Calculated properties

Compound & Symmetry & Case & Functional & Remark & Highest optical phonon frequency at Γ [cm-1] & experiment \\
\hline
WSeTe & - & 2D slab, biaxial in-plane strain ε = +0.8% & Stillinger-Weber (force field) & without LO-TO splitting & 343 & - \\
Zn$_{2}$SeTe & R3m, no. 160 & uniaxially strained by -1% along [0001] & Stillinger-Weber (force field) & without LO-TO splitting & 315 & - \\
Zn4Se3Te & P3m1 & - & SevenNet-l3i5 (machine-learned potential) & without LO-TO splitting & 207 & - \\
AlIn$_{3}$As$_{4}$ & P-43m, no. 215 & - & WC & without LO-TO splitting & 328 & - \\
MgZn$_{2}$O$_{3}$ & Imm2, no. 44 & uniaxially strained by -2.4% along [001] & GGA-PBEsol & without LO-TO splitting & 548 & - \\
Al4P2AsSb & Pmm2 & -3% biaxial strain in the (010) plane, other dimensions held & r²SCAN & without LO-TO splitting & 445 & - \\
ZnHfO$_{3}$ & R3c, no. 161 & - & GGA-PBE & without LO-TO splitting & 736 & - \\
ZrMoN2 & P4/mmm & - & GGA-PBEsol & without LO-TO splitting & 518 & - \\
ZrAs & Fm-3m, no. 225 & - & PET-MAD-S 1.6 (machine-learned potential) & without LO-TO splitting & 224 & - \\
Sc$_{4}$YN$_{5}$ & R-3m, no. 166 & - & r²SCAN & without LO-TO splitting & 647 & - \\
Ba$_{2}$ZrMnO$_{6}$ & P4/mmm, no. 123 & - & PET-OMat-S (machine-learned potential) & without LO-TO splitting & 627 & - \\
ZnSnO$_{2}$ & P4mm, no. 99 & - & PBE+D3(BJ) & without LO-TO splitting & 518 & - \\
Cd$_{3}$In$_{2}$SiO$_{8}$ & Cm, no. 8 & - & SevenNet-0 (machine-learned potential) & without LO-TO splitting & 702 & - \\
HfSiO$_{4}$ & F-43m, no. 216 & (001) plane strained biaxially by -2.25%, remaining dimensions unchanged & GGA-PBE & without LO-TO splitting & 1127 & unstrained HfSiO4 (I41/amd): highest zone-centre phonon 1018 cm⁻¹ (Raman spectroscopy) \\
cubic SrTiO3 & Pm-3m & +3% uniaxial strain along [001], other dimensions held & GGA-PBE & without LO-TO splitting & 494 & unstrained SrTiO3 (cubic perovskite, Pm-3m): highest zone-centre phonon 546 cm⁻¹ (earlier experimental reports) \\
In2AlAs2Sb & Imm2 & -2% uniaxial strain along [001] & LDA & without LO-TO splitting & 330 & - \\